Q: What does GGA-PBEsol give for PbTa2O6 (No. 162)?
A: The atomic volume is 14.4 Å3/atom.

Q: What does PET-OMat-S (machine-learned potential) give for BaLi4Bi2 (No. 166)?
A: The atomic volume is 26.4 Å3/atom.

Q: What does r²SCAN give for Ta2Pt (No. 139)?
A: The atomic volume is 16.9 Å3/atom.

Q: What does GGA-PBEsol give for Zr2GaB (No. 166) (+1% biaxial strain in the (11-20) plane)?
A: The atomic volume is 17.4 Å3/atom.

Task: estimate the r²SCAN+rVV10 result for Ga5N4Sb (No. 160) (+1% biaxial strain in the (0001) plane).
Answer: atomic volume 14.7 Å3/atom

Q: What does GGA-PBEsol give for indium β-alumina (InAl11O17) (+2% biaxial strain in the (10-10) plane)?
A: The atomic volume is 11.1 Å3/atom.

Q: What does r²SCAN give for Mn2B (I4/mcm) (at 2 GPa)?
A: The atomic volume is 8.5 Å3/atom.
Measurements on Mn2B (I4/mcm) at ambient pressure find a volume of 9.29 Å³/atom (diffraction).

Q: What does r²SCAN give for Rb3SbF6 (No. 146)?
A: The atomic volume is 20.4 Å3/atom.

Task: estimate the HSE result for Rh4Ni3PtGe4 (No. 215) (at 6 GPa).
Answer: atomic volume 14.2 Å3/atom

Q: What does r²SCAN give for Sn3Pb3S2Te4 (No. 6) (+0.5% uniaxial strain along [100])?
A: The atomic volume is 31.6 Å3/atom.

Q: What does MACE-MPA-0 (machine-learned potential) give for BaMg2LaFe (No. 123) (-2% biaxial strain in the (001) plane)?
A: The atomic volume is 28.4 Å3/atom.

Q: What does r²SCAN give for Cu2CdGeTe4 (No. 82) (-1.5% biaxial strain in the (001) plane)?
A: The atomic volume is 28.4 Å3/atom.

Q: What does HSE give for Ca3SiO (Imma) (-0.5% uniaxial strain along [010])?
A: The atomic volume is 20.8 Å3/atom.
Experimentally, unstrained Ca3SiO (Pnma) has a volume of 20.98 Å³/atom (diffraction).

Q: What does r²SCAN give for BeZn3Se2Te2 (No. 25)?
A: The atomic volume is 24.1 Å3/atom.

Q: What does SevenNet-l3i5 (machine-learned potential) give for La2TiZnSb2O2 (No. 115)?
A: The atomic volume is 21.9 Å3/atom.

Task: estimate the LDA result for SrRhCoSnSi (Imm2).
Answer: atomic volume 18.4 Å3/atom

Task: estimate the GGA-PBEsol result for AgCu2Sb4 (No. 166).
Answer: atomic volume 21.8 Å3/atom

Q: What does PET-MAD-S 1.6 (machine-learned potential) give for Cs2SnClBr5 (No. 107)?
A: The atomic volume is 35.8 Å3/atom.

Q: What does HSEsol give for Mg3La2O6 (No. 160)?
A: The atomic volume is 14.9 Å3/atom.

Task: estimate the B1WC result for CaAl2Te4 (No. 97).
Answer: atomic volume 30.4 Å3/atom

Q: What does r²SCAN give for ThCu2Sb2 (No. 164) (+0.75% biaxial strain in the (0001) plane)?
A: The atomic volume is 23.8 Å3/atom.

Q: What does GGA-PBEsol give for Ta3NbW2Pt2 (No. 25)?
A: The atomic volume is 16.5 Å3/atom.

Q: What does r²SCAN+D3(BJ) give for Se3S (No. 1)?
A: The atomic volume is 28.3 Å3/atom.

Q: What does GGA-PBEsol give for In5Ga2PSb6 (R3m)?
A: The atomic volume is 31.5 Å3/atom.

Q: What does r²SCAN+D3(BJ) give for P4Te3 (No. 166)?
A: The atomic volume is 22.3 Å3/atom.

Q: What does GGA-PBEsol give for Ru4CuAl5 (No. 123) (+1.5% uniaxial strain along [100])?
A: The atomic volume is 13.3 Å3/atom.

Task: estimate the MACE-MPA-0 (machine-learned potential) result for Ir3Si2 (P-3m1).
Answer: atomic volume 14.4 Å3/atom

Task: estimate the Stillinger-Weber (force field) result for Cd3HgS2Se2 (No. 160) (+0.8% biaxial strain in the (11-20) plane).
Answer: atomic volume 26.6 Å3/atom

Q: What does PET-OMat-S (machine-learned potential) give for W2MoCrN4 (No. 187)?
A: The atomic volume is 9.8 Å3/atom.

Task: estimate the SOGGA result for TiAg2Al (Fm-3m).
Answer: atomic volume 16.0 Å3/atom

Q: What does PET-OMat-S (machine-learned potential) give for Ta8NiC4S8 (No. 166) (+1% biaxial strain in the (0001) plane)?
A: The atomic volume is 15.5 Å3/atom.

Task: estimate the PET-MAD-S 1.6 (machine-learned potential) result for Ag3Ru4 (No. 166) (+1% biaxial strain in the (0001) plane).
Answer: atomic volume 15.3 Å3/atom